rVV10 predicts that ZnMoO4 in I41/a (remark: without LO-TO splitting) has a maximum zone-center phonon frequency (no LO-TO splitting) of 827 1/cm. As measured, ZnMoO4 (P2/c) has a highest zone-centre phonon of 878 cm⁻¹ (powder, FT-Raman).
MACE-MPA-0 (machine-learned potential) predicts that Ta2GeSi3 in Cm (remark: without LO-TO splitting) has a maximum zone-center phonon frequency (no LO-TO splitting) of 314 1/cm.
PET-OMat-S (machine-learned potential) predicts that AgMg2Ti3 in P4/mmm (remark: without LO-TO splitting) has a maximum zone-center phonon frequency (no LO-TO splitting) of 291 1/cm.
r²SCAN gives YCd2SbO6 in R3 (on the lattice of YCd2AsO6) (remark: without LO-TO splitting) a maximum zone-center phonon frequency (no LO-TO splitting) of 799 1/cm.
LDA predicts that BN (boron nitride) in Fmm2 (strained +4.5% in shear between [001] and [100]) (remark: without LO-TO splitting) has a maximum zone-center phonon frequency (no LO-TO splitting) of 1404 1/cm. Experimentally, unstrained BN (hexagonal, AA' stacking, P63/mmc) has a highest zone-centre phonon of 1367 cm⁻¹ (infrared spectroscopy).
HSE03 predicts that In2SSn in R-3m (remark: without LO-TO splitting) has a maximum zone-center phonon frequency (no LO-TO splitting) of 126 1/cm.
r²SCAN gives Al7As3P2Sb2 in R3m ((10-10) biaxial strain, ε = -1.5%) (remark: without LO-TO splitting) a maximum zone-center phonon frequency (no LO-TO splitting) of 462 1/cm.
PET-MAD-S 1.6 (machine-learned potential) gives AsGa6P2Sb3 in P3m1 (remark: without LO-TO splitting) a maximum zone-center phonon frequency (no LO-TO splitting) of 356 1/cm.